When monoclinic W11Sc9Ge4Si12 (space group Pm) is calculated with r²SCAN, the atomic volume is 15.9 Å³/atom.

We ran Boltzmann equation in PET-MAD, on a structure that the potential relaxed and DFT didn't on trigonal NiCo4TiHf4CaSb6 (space group P3m1) (temperature: 300) and found that its fractional contribution of the wave-like channel to κph at room temperature from the BTE using a machine-learning potential (MLP) is 3.09 %, its fraction of the scattering of heat-carrying phonons arising from four-phonon (4ph) processes at room temperature in a Boltzmann transport calculation with a machine learning interatomic potential (MLIP) is 3.3 %, its MLIP-BTE mean free path Λ50 at 50% thermal conductivity accumulation at room temperature is 41.9 nm, its BTE-calculated a-axis lattice thermal conductivity κL at room temperature using a machine learning potential (MLP) is 7.01 W m-1 K-1, its phononic thermal conductivity κph parallel to the crystallographic b axis at room temperature from the BTE with a machine learning potential (MLP) is 7.01 W m-1 K-1 and its c-axis lattice thermal conductivity at room temperature from the Boltzmann transport equation with a machine-learned potential is 2.60 W m-1 K-1.

When triclinic Na2N2O3 (space group P-1) is calculated with r²SCAN+rVV10, the bulk modulus B0 is 44 GPa.

We ran strained cells' stresses (r²SCAN+rVV10) on rhombohedral Sb4Se5S (space group R3m) (temperature: 600, bands: hse06, carriers: holes, doping: 19) and found that its input longitudinal modulus for the AMSET calculation is 65 GPa.

When AlSb (F-43m) is measured, the thermal conductivity is 57 W/(m K) (300 K, handbook value). We ran Boltzmann equation in r²SCAN+rVV10 on AlSb (aluminum antimonide) and found that its Wigner coherence term as a fraction of the total lattice thermal conductivity at room temperature (r2SCAN, Boltzmann transport) is 1.00 %, its max/min LTC anisotropy at room temperature (DFT-r2SCAN + BTE) is 1.00, its smallest eigenvalue of the κL tensor at room temperature (r2SCAN-BTE) is 56.28 W m-1 K-1, its mean relative spectral width of the phonon modes at room temperature from Boltzmann transport theory at the r²SCAN level is 0.20 %, its Tr(κL)/3 at room temperature from DFT (r2SCAN) and the Boltzmann transport equation is 56.28 W m-1 K-1 and its average lattice thermal conductivity at room temperature for a grain size of 20 nm (r2SCAN+rVV10) is 6.3 W m-1 K-1.

When orthorhombic NbTaTl2O6 (space group Imma) is calculated with HSE, the total magnetic moment per atom is 0.00 μ_B/atom.

When AlTi2Nb2N5 (space group I4/mmm) is calculated with r²SCAN, the bulk modulus B0 is 299 GPa.

When Ni2HgCd (space group Fdd2) is calculated with r²SCAN, the theoretical density is 11.57 g/cm3, the decomposition energy (negative if stable) is 82 meV atom⁻¹, the cohesive energy of the solid is 2.64 eV atom⁻¹ and the Fermi-level density of states is 0.49 per eV per atom.

We ran r²SCAN on the (111) facet of cubic Zn2S (space group Pa-3) and found that its surface formation energy is 0.13 J/m^2.

When hexagonal TiZr3Hf5 (space group P-62m) is calculated with GGA-PBEsol, the logarithmically averaged phonon energy ħω_log including SOC is 13.5 meV, the clean-limit London penetration depth with spin-orbit coupling is 69 nm, the clean-limit coherence length with SOC is 407 nm and the product λ⟨ω²⟩ of EPC constant and mean square phonon frequency (SOC included) is 117 meV².

Experiment gives FeO (Fm-3m) a thermal conductivity of 2.3 W/(m K) (polycrystal, 298 K, laser flash). When monoclinic FeO (iron(II) oxide) (space group C2/c) is calculated with Boltzmann equation in the hybrid HSE06 (remark: without scattering by spins), the HSE06 Boltzmann-transport lattice thermal conductivity anisotropy (highest/lowest direction) at room temperature is 1.54, the lattice thermal conductivity along the least conductive direction at room temperature (BTE, HSE06) is 6.09 W m-1 K-1 and the average κL at room temperature (HSE06, BTE) is 8.15 W m-1 K-1.

When triclinic TaHf3CaBa2NaO12 (space group P1) is calculated with r²SCAN, the modulus of elasticity in shear is 92 GPa and the Young's modulus is 227 GPa.

When AlCr2B2 MAB phase is calculated with GGA-PBEsol, the bulk modulus B0 is 243 GPa.

We ran DD-RSH-CAM with spin-orbit coupling on tetragonal HfOS (hafnium oxysulfide) (space group P4/nmm) and found that its computed band gap is 1.85 eV.

We ran r²SCAN+rVV10 on rhombohedral MgSiBO3F3 (space group R3) and found that its atomic volume is 8.8 Å³/atom.

When ZrRhSn (space group P-62c) is calculated with r²SCAN, the bulk modulus B0 is 155 GPa.

We ran r²SCAN+DMFT at 600 K on rhombohedral Mo2CrScBa4O12 (space group R-3m) (double counting: following, bands: r2scan, kelvin: 600) and found that its relative change in resistivity for a tenfold reduction in the assumed scattering rate is 28 %, its DMFT-calculated S²/ρ in the PM phase at 600 K is 3.9 μW/(cm K²) and its electronic thermal conductivity κe in the paramagnetic state at 600 K from DMFT is 1.6 W m-1 K-1.

When hexagonal Nb4CaNa2O8 (space group P-62m) is calculated with HSE, the computed band gap is 2.08 eV.

When Sn2NbSe2 (space group P63/mmc) is calculated with rev-vdW-DF2, the formation energy from the elements is -0.54 eV atom⁻¹.

We ran r²SCAN+rVV10 on monoclinic Bi2SnIn2 (space group C2/m) and found that its current spin polarization (I_maj − I_min)/(I_maj + I_min) is 0.00 %, its rms Fermi velocity is 12.16 10⁵ m/s, its lowest Drude plasma frequency in any crystal direction is 7.72 eV, its ρλ figure of merit is 9.9 10⁻¹⁶ Ω m², its product of bulk resistivity and mean free path along the most favourable axis is 9.6 10⁻¹⁶ Ω m² and its product of bulk resistivity and mean free path along the least favourable axis is 10.4 10⁻¹⁶ Ω m².

We ran Boltzmann equation in r²SCAN on β-thorium silicate (temperature: 600) and found that its mean phonon thermal conductivity at 600 K calculated with the r2SCAN functional is 2.2 W m-1 K-1, its smallest eigenvalue of the κL tensor at 600 K (r2SCAN-BTE) is 1.96 W m-1 K-1, its max/min LTC anisotropy at 600 K (DFT-r2SCAN + BTE) is 1.32, its mean relative spectral width of the phonon modes at 600 K from Boltzmann transport theory at the r²SCAN level is 3.90 % and its Wigner coherence term as a fraction of the total lattice thermal conductivity at 600 K (r2SCAN, Boltzmann transport) is 26.00 %.

We ran r²SCAN on CdAs (space group Pbca) and found that its modulus of elasticity in shear is 26 GPa and its Young's modulus is 69 GPa.

We ran GGA-PBEsol on rhombohedral SnCo3Fe4 (space group R-3m) and found that its minimum eigenvalue of the electron-phonon resistivity tensor ρe-ph at room temperature is 10.97 μΩ cm, its average phonon-limited current spin polarization is 96 %, its unsigned mean current spin polarisation with phonon scattering alone is 96 % and its maximum spin polarization of the phonon-limited current over all directions is 97 %.

When NiMnF6 (space group R-3) is calculated with r²SCAN+U, the modulus of elasticity in shear is 40 GPa and the Young's modulus is 89 GPa.

We ran r²SCAN on rhombohedral GaZnAsS (space group R3m) and found that its atomic volume is 21.3 Å³/atom.

We ran HSE on rhombohedral Be6MnC2N2 (space group R-3m) and found that its computed minimum direct energy gap is 2.63 eV.

When rhombohedral ThCaP2 (space group R-3m) is calculated with HSE, the computed minimum direct energy gap is 1.32 eV.

When trigonal CoBe4CuO6 (space group P-3m1) is calculated with r²SCAN+U, the computed minimum direct energy gap is 3.03 eV.

When tetragonal IrNa3B (space group P4/nmm) is calculated with r²SCAN, for the best-conducting or the mean polarisation (remark: above a zero of ε1 at 3.22 eV that is too damped to count), the lowest plasmon energy (best-conducting or mean polarization) is 8.50 eV.

When ZnGa2GeP4 (space group I-42m) (temperature: 300) is calculated with GGA-PBEsol, the κL in the highest-conductivity direction (BTE, PBEsol, 300 K) is 57.15 W m-1 K-1, the κl,avg (300 K, isotopically pure, BTE, PBEsol) is 62.30 W m-1 K-1, the four-phonon scattering fraction for heat-carrying phonons at room temperature (BTE, PBEsol) is 14.3 %, the phonon mean free path at 50% cumulative lattice thermal conductivity at room temperature (BTE, PBEsol) is 581.8 nm, the a-axis lattice thermal conductivity at room temperature (BTE, PBEsol) is 57.15 W m-1 K-1 and the b-axis lattice thermal conductivity κ_lat at room temperature (PBEsol, phonon BTE) is 57.15 W m-1 K-1.

When triclinic VNiO3 (space group P-1) is calculated with r²SCANh, the computed band gap is 1.89 eV.

We ran r²SCAN on tetragonal Mo7TaK8O24 (space group P4/mmm) and found that its spectral width of the transparent region above the lowest plasmon frequency is 1.23 eV, its width of the hyperbolic energy window is 0.00 eV, its chroma is 71, its CIE 1976 lightness (L*) is 39, its a* (CIE 1976 L*a*b*) is 71 and its b* value is 2.